Calculations on Al1 Bi1 Ga1 P1 (space group #25) with PBEsol yield an average volume per atom of 25.5 A^3/atom.
Calculations on Co4NiSi10 (space group C2/m) (+1.6% uniaxial strain along [001]) with r2SCAN yield a density of states within about 0.4 eV of the Fermi energy of 0.263 states/eV per atom, an energy difference ΔE with respect to the unstrained lattice of 1.592 meV atom⁻¹ and a tension-positive uniaxial stress of 2.514 GPa.
Experiment gives unstrained SiO2 (P3121) a volume of 12.56 Å³/atom (diffraction). With PET-OMat-S+D3(BJ) (machine-learned potential), we obtain for quartz (silica) (space group #154) (biaxially strained by +2% in the (0001) plane) an average volume per atom of 13.1 A^3/atom.
Calculations on Br3 Cl3 Cs2 Ge1 Sn1 (space group #47) (biaxially strained by +3% in the (001) plane) with PBEsol (remark: doubtful: the gap is so narrow that the bands may be inverted) yield a directionally averaged hole effective mass (harmonic mean) of 0.053 m₀.
Calculations on sodium selenide (space group #194) (under 0.5 GPa pressure) with PBE+D2 yield a calculated direct gap E_g,dir of 1.098 eV.
In experiments on ZnTe (F-43m), the volume is 28.22 Å³/atom (diffraction). With LDA, we obtain for cubic zinc telluride an average volume per atom of 27.0 A^3/atom.
Calculations on Pt3 Sn2 Zn3 (space group #187) (biaxially strained by +3% in the (0001) plane) with PET-OMat-S (machine-learned potential) yield an energy difference ΔE with respect to the unstrained lattice of 2.408 meV atom⁻¹ and a mean in-plane stress σ_∥ (positive = tensile) of 0.515 GPa.
With r2SCAN, we obtain for rock-salt GaP (space group Fm-3m) a density of states within about 0.2 eV of the Fermi energy of 0.519 states/eV per atom, a Fermi-surface average of v_F of 8.010 10⁵ m/s and a total energy per atom referenced to the zinc-blende (B3) structure of 471.4 meV atom⁻¹.
With PET-MAD-S 1.6 (machine-learned potential), we obtain for Ga1 Lu2 O6 Sc1 (space group #187) an average volume per atom of 12.5 A^3/atom.
With r²SCAN+rVV10, we obtain for Mo1 Nb3 S8 (space group #25) (under uniaxial strain of +2% in the [001] direction) a calculated energy gap of 0.00 eV.
Calculations on C2 N5 Ti5 V2 (space group #160) with PBE yield an a of 2.997 angstrom, a lattice constant c of 51.21 angstrom, a ρ of 5.445 g/cm³, an average nearest-neighbor distance of 2.104 angstrom, a minimum distance from N to its nearest neighbors of 2.089 angstrom and a longest N–X distance (X = first-shell neighbor) of 2.157 angstrom.
Calculations on B2 Co2 La1 (space group #139) with PBEsol yield an average volume per atom of 12.8 A^3/atom.